Simulation summary

Within DFT-r2SCAN, BaCa3BiTe2Br (Immm) (remark: doubtful) is found to have an electron band mass of 0.39 m_e. MgS2 (Pa-3) (-2% biaxial strain in the (001) plane) was studied in PET-OMAD-S (machine-learned potential), where its volume per atom equals 18.1 Å^3/atom. Within MACE-MPA-0 (machine-learned potential), hexagonal NbAuB (#189) is found to have a volume per atom of 13.4 Å^3/atom. V3S2 (I4/mmm) was studied in r2SCAN+D3(BJ), where its volume per atom equals 14.3 Å^3/atom. Within MACE-MPA-0 (machine-learned potential), rhombohedral Cu₃VS₃Se (#160) is found to have an E_form of -0.58 eV per atom. tetragonal Hf₃Pd₂ (#139) was studied in DFT-r2SCAN, where its DOS within ~0.4 eV of EF equals 0.808 states/eV per atom and its maximum phonon frequency at Γ (simulation cell) equals 159.2 cm-1. monoclinic TiGe₃O₈ (#10) was studied in PET-MAD-S 1.6 (machine-learned potential), where its volume per atom equals 9.6 Å^3/atom. Within DFT-HSE06, tetragonal MgZn₂O₃ (#119) is found to have a theoretical electronic band gap of 3.04 eV. As measured, MgZn2O3 (alloy, P63mc) has a band gap of 3.99 eV (film, optical transmission). monoclinic Rb₂TlCO₃F (#11) was studied in DFT-PBEsol, where its E_form equals -1.77 eV per atom. Within WC, rhombohedral SrCaNBr (#166) (remark: doubtful) is found to have a reciprocal of the direction-averaged inverse hole effective mass of 2.583 m_e. Within rVV10, black phosphorus (P) (-0.75% uniaxial deformation along [100]) is found to have a volume per atom of 20.4 Å^3/atom. Experimentally, unstrained P (Cmce) has a volume of 19.03 Å³/atom (293 K, diffraction). orthorhombic ScZnAlO₄ (#74) (constrained to the ScZnGaO₄ lattice) was studied in DD-PBE0, where its theoretical smallest direct gap equals 5.886 eV.